[r2SCAN meta-GGA] LaYH4 [P4/mmm], 1 + 1 superlattice: mass per unit volume = 4.798 g/cm3, avg. NN distance r_NN = 2.304 Å, unit cell dimension a = 3.817 Å, cell parameter along the c axis = 5.509 Å, La–neighbour distance averaged over the 8 closest atoms = 2.433 Å, Y–neighbour distance averaged over the 8 closest atoms = 2.278 Å
[LAK] ordered Ga₂.₅Al₀.₅NSb₂ [P3m1, no. 156] (remark: doubtful: it includes the strain energy of another functional's geometry): formation energy per atom = 0.10 eV per atom
[AM05] Al₂ZnGeN₄ [I-4, no. 82]: calculated electronic band gap = 2.66 eV
[DFT (PBEsol)] SnPtS₄ [Imma, no. 74]: bulk modulus = 45 GPa
[r2SCAN meta-GGA] PtCu2Al [P4/mmm], on the lattice of NiCu2Al: electronic density of states near the Fermi level (within about 0.2 eV) = 0.352 states/eV per atom, average v_F = 6.928 10⁵ m/s
[HSE06 hybrid DFT] In3Al2P4Sb [Imm2], -0.8% uniaxial strain along [100]: calculated electronic band gap = 1.12 eV
[HSE06 hybrid DFT] SrZnWO₅ [C2/c, no. 15]: calculated electronic band gap = 4.08 eV
[optB88-vdW] Ag5Cu [P-3m1]: mean atomic volume = 16.7 Å3/atom
[r2SCAN meta-GGA] BiNbO₄ [Pbcn, no. 60]: lowest Γ-point phonon frequency excluding acoustic modes (imaginary reported as negative) = -50.83 cm⁻¹, average electronic part of the relative permittivity = 5.740, n_∞ (orientational average) = 2.396
[EV93] Zn6S2Te3Se [P1]: calculated electronic band gap = 1.78 eV
[r2SCAN+rVV10] RuGa2 [Fddd] (remark: doubtful: it includes the strain energy of another functional's geometry): formation energy per atom = -0.46 eV per atom [experiment: formation enthalpy = -0.4249 eV/atom (powder, high-temperature direct synthesis calorimetry)]
[r2SCAN+rVV10] RbIrS2 [R-3m]: mean atomic volume = 20.9 Å3/atom
[r2SCAN+rVV10] Fe₂AsPTe₂ [P-1, no. 2]: mean atomic volume = 17.1 Å3/atom
[r2SCAN meta-GGA] MgSc₂In₃ [P2/m, no. 10]: unit cell dimension a = 4.312 Å, unit-cell parameter b = 4.449 Å, cell parameter along the c axis = 7.273 Å, mass per unit volume = 5.711 g/cm3, avg. NN distance r_NN = 3.095 Å, Mg–neighbour distance averaged over the 12 closest atoms = 3.147 Å
[AM05] Pb₃ZnSTe₂Se [Pm, no. 6], -2.4% uniaxial deformation along [001]: calculated minimum direct energy gap = 0.784 eV
[rVV10] MgV₂Br₆ [C2/m, no. 12] (remark: not the ground state): mean atomic volume = 26.1 Å3/atom
[HSE06 hybrid DFT] GaAlN2 [R3m], at 4 GPa: calculated minimum direct energy gap = 4.228 eV
[PET-OMat-S (machine-learned potential)] WCoPt [Imm2, no. 44], +2% uniaxial deformation along [010] (remark: without LO-TO splitting): highest Γ-point phonon frequency = 209 cm⁻¹
[HSE06 hybrid DFT] Cs₂NaGaBr₆ [Fm-3m, no. 225]: calculated minimum direct energy gap = 2.720 eV
[DFT (PBEsol)] CaMg₂AsP [P3m1, no. 156], 3/3 superlattice: average lattice thermal conductivity at 300 K = 4.298 W/(m K), lattice contribution to the thermal conductivity normal to the c axis at 300 K = 4.976 W/(m K), c-axis lattice thermal conductivity at 300 K = 2.941 W/(m K), average lattice thermal conductivity of the isotopically pure crystal at 300 K = 4.340 W/(m K)
[GFN1-xTB (tight binding)] Cu₈Ga [I4/mmm, no. 139]: mean atomic volume = 14.5 Å3/atom
[r2SCAN meta-GGA] ordered Ba₀.₅Sr₀.₅PtAs [P-3m1, no. 164]: mean atomic volume = 24.9 Å3/atom
[r2SCAN meta-GGA] Ag [Fm-3m], +2% uniaxial strain along [110]: electronic density of states near the Fermi level (within about 0.2 eV) = 0.259 states/eV per atom, average v_F = 14.70 10⁵ m/s, unscreened plasma energy averaged over polarisation directions = 9.320 eV, direction-averaged ρλ = 8.535 10⁻¹⁶ Ω m², E_strain = 1.650 meV per atom, uniaxial normal stress (compression negative) = 1.598 GPa [experiment: unstrained Ag (Fm-3m): plasma energy = 8.88 eV (Drude fit to reflectance)]
[DFT (PBEsol)] B₂CS [I-42d, no. 122]: formation energy per atom = -0.25 eV per atom